{"compound": "In₄Sb₃N", "space_group": "P4̄3m", "method": "DFT (PBE)", "remark": "doubtful: it includes the strain energy of another functional's geometry", "formation enthalpy [eV per atom]": 0.11}
{"compound": "AlBN₂", "space_group": "P4̄m2", "method": "PET-OMAD-S (machine-learned potential)", "formation enthalpy [eV per atom]": -1.09}
{"compound": "ordered Hf₀.₂₅Ti₀.₇₅B₂", "space_group": "P6/mmm", "method": "MS2", "remark": "doubtful: it includes the strain energy of another functional's geometry", "formation enthalpy [eV per atom]": -1.03}
{"compound": "CaCP2", "space_group": "R-3m", "method": "SevenNet-l3i5 (machine-learned potential)", "remark": "doubtful: it relaxed to a cell whose proportions differ from the given one's by over 8%", "formation enthalpy [eV per atom]": -0.25}
{"compound": "Nb₄Al₂CN", "space_group": "P3̄m1", "method": "DFT (PBEsol)", "formation enthalpy [eV per atom]": -0.70}
{"compound": "cubic CdSe", "space_group": "F4̄3m", "method": "MACE-MPA-0 (machine-learned potential)", "formation enthalpy [eV per atom]": -0.64, "lab value": "CdSe (hexagonal, P63mc): formation enthalpy = -136 kJ/mol"}
{"compound": "NaAlGe", "space_group": "P4/nmm", "method": "PET-OMat-S (machine-learned potential)", "formation enthalpy [eV per atom]": -0.20}
{"compound": "Li₅Sn₂", "space_group": "R3̄m", "method": "DFT (LDA)", "formation enthalpy [eV per atom]": -0.46, "lab value": "formation enthalpy = -282 kJ/mol (δ)"}
{"compound": "Ta₂RuCu", "space_group": "P4mm", "method": "DFT (LDA)", "remark": "doubtful: it includes the strain energy of another functional's geometry", "formation enthalpy [eV per atom]": -0.08}
{"compound": "HfMoN", "space_group": "P3m1", "method": "MACE-MPA-0 (machine-learned potential)", "formation enthalpy [eV per atom]": -0.77}
{"compound": "InP₃", "space_group": "R3̄m", "method": "WC", "formation enthalpy [eV per atom]": -0.11}
{"compound": "BeZnS2", "space_group": "P-4m2", "method": "SCAN", "remark": "doubtful: it includes the strain energy of another functional's geometry", "formation enthalpy [eV per atom]": -1.10}
{"compound": "PtCu", "space_group": "Pmmn", "method": "DFT (PBEsol)", "formation enthalpy [eV per atom]": -0.08}
{"compound": "BaSn", "space_group": "Cmcm", "method": "DFT (LDA)", "formation enthalpy [eV per atom]": -0.77}
{"compound": "RhCuAg₂", "space_group": "P4/mmm", "method": "PET-OMat-S (machine-learned potential)", "formation enthalpy [eV per atom]": 0.20}
{"compound": "VCoSi", "space_group": "F-43m", "method": "PBE+rVV10L", "formation enthalpy [eV per atom]": -0.56}
{"compound": "TaMo", "space_group": "Pm3̄m", "method": "MS2", "formation enthalpy [eV per atom]": -0.19}
{"compound": "Ca4TeS3", "space_group": "Pm-3m", "method": "SCAN", "formation enthalpy [eV per atom]": -2.21}
{"compound": "NaTlSe₂", "space_group": "R3̄m", "method": "DFT (LDA)", "formation enthalpy [eV per atom]": -0.52}
{"compound": "SrCa₂NSb", "space_group": "P4/mmm", "method": "DFT (PBE)", "formation enthalpy [eV per atom]": -1.03}
{"compound": "LiAlSi", "space_group": "P4/nmm", "method": "DFT (r2SCAN)", "formation enthalpy [eV per atom]": -0.17}
{"compound": "V₂AlC MAX phase", "method": "DFT (PBEsol)", "formation enthalpy [eV per atom]": -0.58, "lab value": "formation enthalpy = -188.3 kJ/mol, or -0.4879 eV/atom (298 K, from measured equilibrium temperature)"}
{"compound": "Ca4SO3", "space_group": "Pm-3m", "method": "revPBE+D3(BJ)", "formation enthalpy [eV per atom]": -2.68}
{"compound": "LaYSn₆", "space_group": "Fm3̄m", "method": "DFT (PBEsol)", "formation enthalpy [eV per atom]": -0.58}
{"compound": "ScY₂GaN₄", "space_group": "R3̄m", "method": "DFT (PBE)", "remark": "doubtful: it includes the strain energy of another functional's geometry", "formation enthalpy [eV per atom]": -1.32}
{"compound": "Ti₂Ga", "space_group": "P6₃/mmc", "method": "DFT (PBEsol)", "formation enthalpy [eV per atom]": -0.45, "lab value": "formation enthalpy = -117 kJ/mol (powder, 298 K, direct synthesis calorimetry)"}
{"compound": "Cs₂GeH₆", "space_group": "Fm3̄m", "method": "DFT (LDA)", "formation enthalpy [eV per atom]": -0.21}
{"compound": "defect chalcopyrite HgAl2Se4", "space_group": "I-4", "method": "DFT (PBEsol)", "formation enthalpy [eV per atom]": -0.67}
{"compound": "ordered Zr₀.₅Ti₀.₅N", "space_group": "R3m", "method": "DFT (PBE)", "formation enthalpy [eV per atom]": -1.40}
{"compound": "WMoN", "space_group": "I41md", "method": "MACE-MPA-0 (machine-learned potential)", "formation enthalpy [eV per atom]": -0.20}
{"compound": "β-cristobalite SiO₂", "space_group": "I4̄2d", "method": "DFT (PBEsol)", "formation enthalpy [eV per atom]": -2.89, "lab value": "SiO2 (α): formation enthalpy = -910.7 kJ/mol (single crystal, 298.15 K, calorimetry)"}
{"compound": "K₂PdF₄", "space_group": "P4/mmm", "method": "PET-MAD-S 1.6 (machine-learned potential)", "formation enthalpy [eV per atom]": -2.41}